Calculated properties

Bi$_2$RuFeO$_6$ in #146 (+3% biaxial strain in the (0001) plane, other dimensions held) was studied in GGA-PBEsol, where its largest single-site spin moment (m$_{max}$) equals 3.647 Bohr magnetons, its energy difference ΔE with respect to the unstrained lattice equals 24.38 meV/atom and its average in-plane stress (σ$_{xx}$ + σ$_{yy}$)/2 (tensile > 0) equals 10.23 GPa.
Within GGA-PBEsol, Zn2PI in R3m (at 1 GPa) is found to have a mean atomic volume of 24.3 Å^3/atom.
LaYAl2O6 in Pm was studied in SevenNet-l3i5 (machine-learned potential) (remark: without LO-TO splitting), where its highest Γ-point phonon frequency equals 833 cm-1.
Measurements on GaSb (F-43m) find a band gap of 0.81 eV (zincblende, 4 K). zinc-blende GaSb was studied in B3LYP, where its computed bandgap energy equals 0.98 eV.